Computed values

Q: What does r²SCAN give for GaAlP2 (space group #160)?
A: The V/N is 20.6 Å³ per atom.

Task: estimate the LDA result for Mg4SSe3 (space group #8).
Answer: V/N 25.0 Å³ per atom

Task: estimate the PBEsol result for Mn5FeSn2 (space group #38) (under 15 GPa).
Answer: V/N 12.3 Å³ per atom

Q: What does PBEsol give for NbOs2Al (space group #225)?
A: The V/N is 14.6 Å³ per atom.

Task: estimate the MACE-MPA-0 (machine-learned potential) result for In3GaTe4 (space group I422) (+2% biaxial strain in the (001) plane).
Answer: V/N 33.5 Å³ per atom

Task: estimate the SevenNet-0 (machine-learned potential) result for Co3Fe (space group C2/m) (+1.2% biaxial strain in the (001) plane).
Answer: V/N 11.1 Å³ per atom

Task: estimate the PBEsol result for Mn5Si3 (space group #193) (uniaxial strain ε = -1% along [11-20]).
Answer: V/N 10.9 Å³ per atom
Measurements on unstrained Mn5Si3 (P63/mcm) find a volume of 12.38 Å³/atom (diffraction).

Q: What does PBE give for MnPdPtNi (space group Pmmm) (at 4 GPa)?
A: The V/N is 13.6 Å³ per atom.